1. lanthanum scandate in P3m1, #156: r²SCAN (remark: without LO-TO splitting) maximum zone-center phonon frequency (no LO-TO splitting) 583 1/cm
2. NbOs2Al in Fm-3m, #225: LDA volume per atom 14.6 A^3/atom
3. GaAl2P3 in P3m1, #156: HSE calculated band-gap energy 2.25 eV
4. Zr2W2C3 in R3m, +1% biaxial strain in the (0001) plane, other dimensions held: r²SCAN density of states N(E) averaged over approximately E_F ± 0.2 eV 0.436 states/eV per atom, strain energy E_s 4.676 meV atom⁻¹, average of the two in-plane principal stresses (tension taken as positive) 5.698 GPa
5. RuVO4 in Cmmm, #65: GGA-PBE density of states N(E) averaged over approximately E_F ± 0.2 eV 0.633 states/eV per atom
6. BaCrO2 in P4/mmm, #123, -3% biaxial (001) strain at constant perpendicular cell length: GGA-PBE maximum atom-resolved spin moment 2.571 Bohr magnetons, strain energy E_s 26.11 meV atom⁻¹, average of the two in-plane principal stresses (tension taken as positive) -8.904 GPa
7. Li2TaNbO6 in R3, #146, under biaxial strain of +1.5% in the (10-10) plane: MACE-MPA-0 (machine-learned potential) volume per atom 11.9 A^3/atom
8. Ga3PAs2 in P3m1, #156, at 6 gigapascals: GGA-PBE relative change in volume ΔV/V_0 -7.362 %
9. SnLa2TiO6 in R-3, #148: GGA-PBEsol calculated band-gap energy 1.36 eV
10. Ag2CaH2Cl2 in P4/mmm, #123: r2SCAN+D3(BJ) volume per atom 20.6 A^3/atom
11. ScIn2GaO6 in R3, #146: MACE-MPA-0+D3(BJ) (machine-learned potential) volume per atom 11.9 A^3/atom
12. LiMg2 in P-62m, #189: PET-OMat-S (machine-learned potential) bulk modulus B 28 GPa
13. Cd7Si in P4/mmm, #123: GGA-PBE density of states N(E) averaged over approximately E_F ± 0.2 eV 0.350 states/eV per atom
14. CuIn2SnO6 in P-6m2, #187, at 10 gigapascals: r²SCAN (remark: doubtful: the average over energy may be far from the value at the Fermi level itself, and can even change the other way) density of states N(E) averaged over approximately E_F ± 0.2 eV 0.104 states/eV per atom, spin polarization near the Fermi level -42.25 %
15. layered LiCoO2 in R-3m: r²SCAN volume per atom 7.9 A^3/atom [expt.: volume 8.04 Å³/atom (298 K, diffraction)]
16. TaNbRu2 in P4mm, #99, under biaxial strain of +1.5% in the (110) plane: PET-OMat-S (machine-learned potential) strain energy E_s 6.073 meV atom⁻¹, average of the two in-plane principal stresses (tension taken as positive) 3.911 GPa
17. Pt5NiSi3 in Amm2, #38, under biaxial strain of -1% in the (001) plane: GGA-PBEsol unit-cell parameter a 3.450 Å, cell parameter along the b axis 11.15 Å, c-axis lattice parameter 6.496 Å, density ρ 14.86 g/cm3, mean nearest-neighbor separation 2.396 Å, minimum first-shell distance around Si 2.333 Å
18. Ga2PAs in P3m1, #156, under biaxial strain of -3% in the (0001) plane: PBE0@PBE calculated band-gap energy 2.16 eV [expt.: unstrained Ga2PAs (alloy, F-43m): band gap 2.0 eV (300 K)]
19. Li2PbTeO6 in R3, #146: GGA-PBE bulk modulus B 101 GPa
20. magnesium plumbide in P-3m1, #164: LDA (remark: doubtful) average band velocity magnitude at E_F 10.42 10⁵ m/s
21. PbTi2SiO6 in P4mm, #99: LAK harmonic mean of the directional hole effective masses 0.788 m0
22. TiCr3O6 in R3, #146: GGA-PBE density of states N(E) averaged over approximately E_F ± 0.2 eV 0.413 states/eV per atom, spin polarization near the Fermi level -97.44 %, maximum atom-resolved spin moment 2.370 Bohr magnetons
23. CdZnS2 in P3m1, #156: GGA-PBEsol heat of formation -0.69 eV per atom
24. CaFCl in P4/nmm, +1.5% biaxial strain in the (001) plane, other dimensions held: LDA electron effective mass 0.61 m0
25. Lu3GaO6 in R3, #146, in the In3GaO6 lattice: GGA-PBE mean nearest-neighbor separation 2.079 Å, average Lu-site bond length (6 nearest neighbors) 2.218 Å
26. Ge3Sn3N8 in C2, #5: PET-OMat-S (machine-learned potential) (remark: without LO-TO splitting) maximum zone-center phonon frequency (no LO-TO splitting) 784 1/cm
27. PtRu2CoSi4 in Pm, #6: SevenNet-0 (machine-learned potential) shear modulus (VRH average) 57.53 GPa, VRH Young's modulus 157.0 GPa
28. antimony in Pm-3m, #221: r2SCAN+rVV10 total DOS at the Fermi energy 0.445 states/eV per atom, average band velocity magnitude at E_F 16.78 10⁵ m/s
29. FeAg3 in Pm-3m, #221: PET-OMat-S (machine-learned potential) (remark: not the ground state) lowest optical-branch frequency at the BZ center (negative for an imaginary mode) 99.35 1/cm
30. cubic CsPbF3 in Pm-3m: CHGNet 0.3.0+D3(BJ) (machine-learned potential) lowest optical-branch frequency at the BZ center (negative for an imaginary mode) 23.39 1/cm
31. Re3S4Cl in P-1, #2, under biaxial strain of -1.5% in the (001) plane: PET-OMAD-S+D3(BJ) (machine-learned potential) strain energy E_s 4.055 meV atom⁻¹, average of the two in-plane principal stresses (tension taken as positive) -2.474 GPa
32. NaLi2H3 in P-3m1, #164, under uniaxial strain of -2% in the [11-20] direction: GGA-PBEsol (remark: without LO-TO splitting) maximum zone-center phonon frequency (no LO-TO splitting) 1015 1/cm